Benchmark for ice VIII (H2O) (I41/amd)

Density: calculated: rev-vdW-DF2 1.58 g/cm³; r²SCAN 1.58 g/cm³; r2SCAN0 1.58 g/cm³; PBE+D3(BJ) 1.601 g/cm³ | experiment: 1.5 g/cm³ (ice VIII, 98 K, quenched, metastable at 1 atm, X-ray diffraction)
Lattice constant c: calculated: PBE+D3(BJ) 6.766 Å | experiment: 6.99 Å (ice VIII, 110 K); 6.803 Å (diffraction)
Highest zone-center phonon (calculated without LO-TO splitting): calculated: PBE+D3(BJ) 3447 cm⁻¹ | experiment: 3477 cm⁻¹ (powder, 100 K, Raman scattering)